crystal & case & measured & theory & cell volume per atom [Å³ per atom] \\
\hline
B32 NaIn & biaxially strained by -1.2% in the (001) plane & unstrained NaIn (Fd-3m): volume 24.63 Å³/atom (diffraction) & MACE-MPA-0 (machine-learned potential) & 25.7 \\